First-principles data

Compound	Space group	Case	Method	Remark	Result	experiment
ZrTaMo2S8	Pmm2	-	r²SCAN+rVV10	-	D(E) averaged from about 0.4 eV below to about 0.4 eV above EF 0.469 states/eV per atom	-
Al4S4TeSe	Cm, No. 8	-	r²SCAN+D3(BJ)	-	volume per atom 22 Å3/atom	-
Sc2PSe	Pmmn, No. 59	in the Sc2AsSe lattice	vdW-DF3-opt1	-	D(E) averaged from about 0.2 eV below to about 0.2 eV above EF 0.380 states/eV per atom	-
C18H12ClN3O3	P-1, No. 2	at 2 gigapascals	r²SCAN+D3(BJ)	-	volume per atom 9 Å3/atom	C18H12ClN3O3 (P-1) at ambient pressure: volume = 10.51 Å³/atom (293 K, diffraction)
RhCrCoSe4	Cm, No. 8	in the CoTiRhSe4 lattice	PBEsol+DMFT	-	max. long-lived d moment (PM state) 3.173 μ_B; maximum equal-time d-shell moment 3.423 μ_B	-
Pb5SSe2Te2	R-3m, No. 166	R-3m ordered phase, 43% dissimilar pairs	GGA-PBEsol	-	heat of formation -0.5 eV/atom	-
ZnCaSiGeN4	I-4, No. 82	+1% equibiaxial strain in (001)	r²SCAN50	-	theoretical band gap Eg 6.5 eV	-
Zn5Hg3S5Se3	P3m1, No. 156	-0.5% equibiaxial strain in (0001)	r²SCAN	doubtful: the gap is so narrow that the bands may be crossed or inverted	theoretical band gap Eg 0.1 eV	-
D8m pentamolybdenum trisilicide	-	-	MGGAC	-	D(E) averaged from about 0.4 eV below to about 0.4 eV above EF 0.612 states/eV per atom	-
Ni6Pd2Pt	C2/m, No. 12	in the PtPd2Cu6 lattice	HSE	-	total magnetic moment per atom 0.8 μ_B/atom	-
Al2Zn2MgCa	P-3m1, No. 164	-	GGA-PBEsol	-	heat of formation -0.2 eV/atom	-
MoTiNbS6	P3m1, No. 156	-	HSE	-	D(E) averaged from about 0.2 eV below to about 0.2 eV above EF 0.265 states/eV per atom	-
La2S2HF	Pmmn, No. 59	-	r²SCAN+SOC	-	theoretical band gap Eg 2.6 eV	-
ReRb2F6	P-3m1, No. 164	-	GGA-PBEsol	-	C44 11.95 GPa; maximum local spin moment 2.325 μ_B; Poisson's ratio (Voigt–Reuss–Hill average) 0.289; aggregate compressional wave velocity VP 2.877 km/s; speed of sound (shear waves, polycrystal) 1.567 km/s; θD from elastic constants 204.6 K	-
ScCsH2P2O8	P21/c, No. 14	-	HSE	-	theoretical lowest direct bandgap 7.134 eV	-
Sn2Cd2SiO8	C2/m, No. 12	-	GGA-PBEsol	-	volume per atom 13 Å3/atom	-